PBE0@PBE run on MgCdCl4 (P2/c, #13) finished: calculated Eg = 6.1 eV
DFT-PBEsol run on HfZrC2 (R-3m), (10-10) surface, 3.8 Å film finished: calculated Eg = 0.4 eV
DFT-HSE06 run on TaNbO5 (Pmc21, #26) finished: calculated Eg = 3.2 eV
HSE06@PBE run on Li2SbNbO6 (R-3, #148), (11-20) surface, 10.4-Å-thick slab finished: calculated Eg = 3.9 eV
HSE06@PBE run on MgCdZn6O8 (Imm2, #44) finished: calculated Eg = 2.5 eV
revTPSS run on barium monotelluride, (110)-oriented film, approx. thickness 10 Å, Cd instead of the outermost Ba finished: calculated Eg = 0.5 eV
DFT-r2SCAN run on cubic rubidium tetrahydroborate (F-43m, #216), (001) surface, 13.9-Å-thick slab finished: calculated Eg = 6.4 eV
PW91 run on HfSnO4 (Cmmm, #65), (100) surface, 6.8-Å-thick slab finished: calculated Eg = 1.8 eV
DFT-r2SCAN run on YRe2GeC (Cmcm, #63) finished: calculated Eg = 0.0 eV
DFT-HSE06 run on Al2AsBi (P3m1, #156), (11-20) surface, 4.2-Å-thick slab finished: calculated Eg = 2.2 eV
LDA (VWN) run on TiTaRu2 (Fm-3m, #225), (110) surface, 8.8-Å-thick slab finished: calculated Eg = 0.0 eV
DFT-PBEsol run on Y2Sc2AlPN4 (Imm2, #44) finished: calculated Eg = 0.0 eV
HSE06@PBE run on SnSi5 (P3m1, #156), (11-20) surface, film thickness: 8.0 Å, termination: H finished: calculated Eg = 1.8 eV
WC run on MnP-type palladium monosilicide (Pnma, #62), (001) surface, 12.3-Å-thick slab finished: calculated Eg = 0.0 eV; vs expt.: bulk PdSi (B31, Pnma): band gap = 0 eV (a metal, no gap)
PBE+SOC run on LaAlRu (Imma) finished: calculated Eg = 0.0 eV
DFT-PBE run on Ni3Sn (Pmmn, #59) finished: calculated Eg = 0.0 eV; vs expt.: Ni3Sn (P63/mmc): band gap = 0 eV (metallic, no gap)
PBE0@PBE run on tungsten disulphide (P63/mmc, #194), two-dimensional crystal, number of layers: 2 finished: calculated Eg = 2.6 eV; vs expt.: WS2 (P63/mmc): optical gap = 1.98 eV (nanostructure, 1 layer, room-temperature photoluminescence)
HSE06@PBE run on BaSrF4 (P4/nmm, #129) finished: calculated Eg = 8.8 eV
HSE06@PBE run on InPN2O (Cm) finished: calculated Eg = 3.7 eV
DFT-HSE06 run on alpha-titanium nitride bromide (Pmmn, #59) finished: calculated Eg = 1.5 eV
HSE06@PBE run on GaInAlN3 (C2/m) finished: calculated Eg = 2.6 eV
DFT-HSE06 run on V4MoWO16 (C2, #5) finished: calculated Eg = 2.1 eV
DFT-r2SCAN run on PaO2 (Fm-3m) finished: calculated Eg = 0.0 eV
DFT-PBEsol run on SnGeO4 (Cmmm), (100) surface, 12.9 Å film finished: calculated Eg = 0.8 eV